[PBE] MgZn2S2Se [I-4m2]: volume = 22.2 Å³ per atom
[r2SCAN] fcc nickel: volume = 10.5 Å³ per atom [measured: volume = 10.94 Å³/atom (293 K, diffraction)]
[MACE-MPA-0 (machine-learned potential)] Pd2BiSb [P-6m2, #187]: volume = 22.2 Å³ per atom
[PBEsol] Y4SO5 [P2_12_12, #18]: volume = 15.3 Å³ per atom
[PW91] fcc calcium: volume = 41.9 Å³ per atom [measured: volume = 43.93 Å³/atom (298 K, diffraction)]
[LDA] Al3InN2P2 [R3m, #160]: volume = 15.7 Å³ per atom
[PBE] CoAl2 [P-3m1, #164]: volume = 14.1 Å³ per atom
[PET-OMAD-S (machine-learned potential)] ZnSiN2 (zinc silicon nitride) [P3m1, #156]: volume = 10.5 Å³ per atom
[PBE] rutile-type calcium bromide: volume = 34.5 Å³ per atom [measured: CaBr2 (Pnnm): volume = 32.74 Å³/atom (diffraction)]
[PBEsol] MgGeN2 [P3m1]: volume = 12.0 Å³ per atom
[MACE-MPA-0 (machine-learned potential)] InGaSb2 [P3m1, #156]: volume = 32.9 Å³ per atom
[PET-OMat-S (machine-learned potential)] Sc3B5N8 [Cm, #8]: volume = 9.6 Å³ per atom
[PBE] B2 HfRu [Pm-3m]: volume = 17.0 Å³ per atom [measured: volume = 16.90 Å³/atom (diffraction)]
[PBEsol] TaTiSi4 [F222, #22]: volume = 14.1 Å³ per atom
[PBEsol] Na2MnCl4 [Pbam, #55]: volume = 22.0 Å³ per atom [measured: volume = 22.66 Å³/atom (diffraction)]
[SevenNet-0 (machine-learned potential)] Pb4SiGe [P4/mmm]: volume = 30.6 Å³ per atom
[PBEsol] Re2Ni4GaAl [C2/m]: volume = 12.2 Å³ per atom
[PET-MAD-S 1.6 (machine-learned potential)] Hg3Zn3TeSe5 [P31m, #157]: volume = 27.0 Å³ per atom
[PET-OMat-S (machine-learned potential)] SrPtGe3 [I4mm, #107]: volume = 21.1 Å³ per atom
[PET-MAD-S 1.6+D3(BJ) (machine-learned potential)] Cd2PCl [P3m1, #156]: volume = 27.1 Å³ per atom
[PBEsol] Lu4SO5 [C2, #5]: volume = 14.9 Å³ per atom
[LDA] Ag10NiPdSn4 [Fmm2, #42]: volume = 16.9 Å³ per atom
[PBEsol] Mn3Fe3GaP [P-4m2]: volume = 11.2 Å³ per atom
[PBE] R8 silicon [R-3, #148]: volume = 18.3 Å³ per atom [measured: Si (Fd-3m): volume = 20.02 Å³/atom (diffraction)]
[revPBE] CdO [F-43m]: volume = 17.3 Å³ per atom [measured: CdO (Fm-3m): volume = 12.95 Å³/atom (diffraction)]
[SevenNet-0 (machine-learned potential)] PbHfSi3O9 [P-6c2, #188]: volume = 14.1 Å³ per atom
[PET-OMat-S+D3(BJ) (machine-learned potential)] zinc-blende CdSe [F-43m]: volume = 28.7 Å³ per atom [measured: CdSe (P63mc): volume = 28.05 Å³/atom (diffraction)]
[PBE] PdNi2 [P-3m1, #164]: volume = 12.6 Å³ per atom
[PET-MAD-S 1.6 (machine-learned potential)] Pb2CGe [R3m, #160]: volume = 25.3 Å³ per atom
[PBEsol] HfSc3N4 [Pm-3m, #221]: volume = 11.1 Å³ per atom
[vdW-DF-cx] Cs2Y2Hg2Se3S3 [Cm]: volume = 29.3 Å³ per atom
[PBE+D3(BJ)] CuGaBr4 [C2/m]: volume = 24.8 Å³ per atom